DFT results

formula & space group & case & functional & remark & result & expt. \\
\hline
cubic zirconium diselenide & Fm-3m, cubic & - & WC & - & volume 23 Å³/atom & - \\
monoclinic In$_{3}$Ga$_{3}$S$_{2}$Se$_{4}$ & Cm, monoclinic & - & PBE+D3(BJ) & - & volume 26 Å³/atom & - \\
cubic Mg$_{3}$Sb & Pm-3m, cubic & - & GGA-PBEsol & - & computed band gap 0.0 eV & - \\
Cs2PtBr3F3 & Fmm2 & on the lattice of Cs2PtCl3F3 & optB88-vdW & - & computed smallest direct gap 1.081 eV & - \\
rhombohedral SnSi$_{4}$C$_{5}$ & R3m, rhombohedral & under uniaxial strain of +1.5% in the [11-20] direction & GFN1-xTB (tight binding) & doubtful & mean electron mass 0.66 m_e & - \\
rhombohedral ZrSi$_{6}$C$_{5}$Ge$_{2}$ & R3m, rhombohedral & - & PET-OMAD-S (machine-learned potential) & - & energy of formation 0.1 eV/atom & - \\
triclinic copper metavanadate & P-1, triclinic & -1.5% (010) biaxial strain & GGA-PBEsol & doubtful & mean in-plane stress, positive in tension -1.608 GPa & - \\
sinoite (disilicon dinitride oxide) & - & - & MS2 & - & computed band gap 5.4 eV & - \\
CaCu2O2 & I41/amd & - & MACE-MPA-0 (machine-learned potential) & - & volume 14 Å³/atom & - \\
orthorhombic Co$_{4}$Pt$_{2}$TiNiAl$_{8}$ & Imm2, orthorhombic & - & GGA-PBEsol & - & density of states within about 0.4 eV of the Fermi level 0.545 states/eV per atom & - \\
tetragonal Nb$_{5}$Te$_{4}$ & I4/m, tetragonal & lattice fixed to that of Nb$_{5}$Se$_{4}$ & r²SCAN & - & density of states within about 0.2 eV of the Fermi level 0.531 states/eV per atom & - \\
trigonal Mg$_{3}$ZnO$_{4}$ & P3m1, trigonal & +1.5% (11-20) biaxial strain & PBE+D4 & - & hole mass (harmonic mean over directions) 1.041 m_e & - \\
Nb3W3C5 & Cm & -0.8% biaxial strain in the (001) plane & GGA-PBE & - & computed band gap 0.0 eV & - \\
hexagonal WMoS$_{2}$Se$_{2}$ & P-6m2, hexagonal & +0.5% (0001) biaxial strain & GFN1-xTB (tight binding) & doubtful: it relaxed to a cell whose proportions differ from the given one's by over 8% & computed band gap 0.5 eV & WMoS2Se2 (alloy, P63/mmc): optical gap = 1.74 eV (nanostructure, UV-Vis absorbance) \\
Pb4SSe2Te & Cm & +1.5% biaxial strain in the (100) plane, other dimensions held & MACE-MPA-0 (machine-learned potential) & - & energy relative to the unstrained cell 3.553 meV/atom; mean in-plane stress, positive in tension 1.159 GPa & - \\
orthorhombic TaNbO$_{4}$ & Cmmm, orthorhombic & at a pressure of 12 GPa & r²SCAN & - & density of states within about 0.2 eV of the Fermi level 0.430 states/eV per atom & - \\
monoclinic PbSi$_{5}$C$_{2}$Ge$_{4}$ & Cm, monoclinic & - & GGA-PBE & - & volume 19 Å³/atom & - \\
rhombohedral CaZrPd$_{4}$Bi$_{2}$ & R-3m, rhombohedral & at a pressure of 2 GPa & GGA-PBE & - & computed band gap 0.0 eV & - \\
trigonal Pb$_{2}$CGe & P3m1, trigonal & - & rev-vdW-DF2 & - & density of states within about 0.2 eV of the Fermi level 0.308 states/eV per atom & - \\
ScHf2Nb & Pmm2 & - & GGA-PBE & - & lowest optical phonon at the zone centre (negative if imaginary) 60.38 cm⁻¹ & - \\
hexagonal HfTa$_{2}$NbN$_{4}$ & P-6m2, hexagonal & under biaxial strain of +3.6% in the (0001) plane, other dimensions fixed & GGA-PBEsol & - & mean distance to the nearest neighbour 2.243 Å; shortest distance from N to its first shell of neighbours 2.223 Å; longest distance from N to its first shell of neighbours 2.287 Å & - \\
cubic Pb$_{2}$ZrSnO$_{6}$ & Fm-3m, cubic & - & HSE06@PBE & - & computed band gap 3.7 eV & - \\
hexagonal TiMoN$_{2}$ & P-6m2, hexagonal & - & GGA-PBEsol & - & volume 10 Å³/atom & - \\
PtNi4 & R-3m & +1% biaxial strain in the (0001) plane & GGA-PBE & - & computed band gap 0.0 eV & - \\
orthorhombic TaTiSi$_{4}$ & F222, orthorhombic & at a pressure of 2.5 GPa & GGA-PBEsol & - & density of states within about 0.2 eV of the Fermi level 0.256 states/eV per atom & - \\
orthorhombic CaPbZr$_{2}$O$_{6}$ & Pmm2, orthorhombic & - & r²SCAN & - & lattice constant a 4.075 Å; lattice constant b 8.199 Å; lattice constant c 4.310 Å; density 6.061 g/cm³; mean distance to the nearest neighbour 2.114 Å & - \\
rhombohedral In$_{3}$GaP$_{3}$As & R3m, rhombohedral & +1% (0001) biaxial strain & MACE-MPA-0+D3(BJ) (machine-learned potential) & - & volume 26 Å³/atom & - \\
trigonal GaSc$_{2}$BN$_{4}$ & P3m1, trigonal & - & GGA-PBEsol & - & computed band gap 2.0 eV & - \\
rhombohedral NaAuC$_{2}$N$_{2}$ & R-3, rhombohedral & -0.5% (0001) biaxial strain & GGA-PBEsol & - & energy relative to the unstrained cell 0.155 meV/atom; mean in-plane stress, positive in tension -0.163 GPa & - \\
tetragonal Ca$_{8}$Sb$_{4}$OH$_{2}$ & I4/mmm, tetragonal & - & GGA-PBEsol & - & volume 24 Å³/atom & - \\
monoclinic TaNbNi$_{2}$Al$_{4}$ & Cm, monoclinic & at a pressure of 2.5 GPa & RPBE & - & density of states within about 0.2 eV of the Fermi level 0.788 states/eV per atom & - \\
tetragonal Co$_{5}$Ge$_{2}$Si$_{3}$ & P4/mmm, tetragonal & - & GGA-PBE & doubtful & energy of formation -0.3 eV/atom & - \\